First-principles data

- sodium lithium antimonide (NaLi2Sb) (Fm-3m, No. 225): hybrid DFT (HSE06) calculated band gap E_g 1.23 eV
- LiMg2In2 (I4/mmm): DFT (r2SCAN) calculated band gap E_g 0.00 eV
- bismuth gold oxide (Bi4Au2O9) (P-42_1c, No. 114): hybrid DFT (HSE06) calculated band gap E_g 2.10 eV
- lanthanum vanadium chromium boride (LaVCrB6) (Imm2, No. 44): DFT (r2SCAN) calculated band gap E_g 0.00 eV
- lithium platinum mercury hydride (LiPt3Hg2H) (P4/mmm, No. 123): DFT (r2SCAN) calculated band gap E_g 0.00 eV
- MgGeSb2I4 (P3m1, No. 156): HSE06+D3 calculated band gap E_g 1.35 eV
- GeMoN2S (P3m1, No. 156): DD-r2SCANH with spin-orbit coupling calculated band gap E_g 1.88 eV
- Nb2CS (P-6m2, No. 187): DFT (r2SCAN) calculated band gap E_g 0.00 eV [experimental value: Nb2CS (Tm2SC type): band gap 0 eV (a metal, no gap)]
- AlICl4 (C2, No. 5): hybrid DFT (HSE06) calculated band gap E_g 3.00 eV
- magnesium zirconium nitride (MgZrN2) (P-6m2, No. 187): hybrid DFT (HSE06) calculated band gap E_g 1.49 eV
- sodium yttrium iodide (Na3YI6) (R3, No. 146): hybrid DFT (HSE06) calculated band gap E_g 4.32 eV
- thorium iridium nitride (Th2IrN2) (I4/mmm, No. 139): DFT (PBEsol) calculated band gap E_g 0.00 eV
- YGeSbO6 (P312, No. 149): DD-r2SCANH with spin-orbit coupling calculated band gap E_g 7.04 eV
- cesium potassium tin fluoride (CsKSnF4) (Pnma, No. 62): hybrid DFT (HSE06) calculated band gap E_g 2.50 eV
- monoclinic cesium trichlorostannate: hybrid DFT (HSE06) calculated band gap E_g 3.61 eV [experimental value: optical gap 3.33 eV (at room temperature, by UV-visible absorption spectroscopy, on a powder)]
- Hg2SO4 (mercurous sulphate) (P2/c, No. 13): hybrid DFT (HSE06) calculated band gap E_g 3.12 eV